2H-AgNiO<sub>2</sub> in P6<sub>3</sub>/mmc | DFT-PBE | magnetic moment: 0.2 μ_B/atom
wurtzite AlAs in P63mc, -3% biaxial strain in the (0001) plane | DFT-PBE | V/N: 23 Å3/atom [observed: unstrained AlAs (F-43m): volume 22.67 Å³/atom (diffraction)]
WC-type TaAs | DFT-PBE | lowest optical-branch frequency at the BZ center (negative for an imaginary mode): 237.1 cm^-1
CdSnO<sub>2</sub> in P4mm, at 3 GPa | r²SCAN+rVV10 | lattice parameter a: 3.852 Å | lattice constant c: 4.187 Å | volumetric mass density: 7.032 g/cm3 | average distance from each atom to its closest neighbor: 2.172 Å | shortest Sn–neighbor distance in the first coordination shell: 2.150 Å | longest Sn–neighbour distance in the first coordination sphere: 2.150 Å
CaCdAsI in P-6m2 | PBEsol0 | theoretical E<sub>g</sub> (direct): 0.442 eV
LuBiAl2O6 in R3, -1.2% biaxial strain in the (0001) plane | DFT-PBE | theoretical energy band gap: 3.1 eV
MnFe2Ni9 in P4/mmm, -1.5% biaxial strain in the (110) plane | MEAM (force field) | V/N: 11 Å3/atom
ZrAsBr, sheet, -1.2% uniaxial strain in its plane, at right angles to a shortest lattice vector | DFT-PBEsol (remark: doubtful) | EA: 3.6 eV
ordered Si<sub>0.5</sub>Sn<sub>0.5</sub> in P3m1, +3% biaxial strain in the (0001) plane | MACE-MPA-0 (machine-learned potential) | ΔE vs. the undeformed cell: 13.22 meV per atom | average of the two in-plane principal stresses (tension taken as positive): 2.481 GPa
Pb<sub>4</sub>SnS<sub>3</sub>Se<sub>2</sub> in I4mm, +0.5% uniaxial strain along [100] | DFT-PBEsol | ΔE vs. the undeformed cell: 0.114 meV per atom | uniaxial normal stress (compression negative): 0.300 GPa
ordered GaSe<sub>0.5</sub>S<sub>0.5</sub> in P6<sub>3</sub>mc, -1.5% biaxial strain in the (0001) plane | r²SCAN+D4 | directionally averaged hole effective mass (harmonic mean): 0.435 m0 | ΔE vs. the undeformed cell: 4.787 meV per atom | average of the two in-plane principal stresses (tension taken as positive): -2.266 GPa
In<sub>5</sub>AgTe<sub>3</sub> in P-62m, on the lattice of Na5AgTe3 | DFT-r2SCAN | N(E) within ~0.2 eV of E<sub>F</sub>: 0.341 states/eV per atom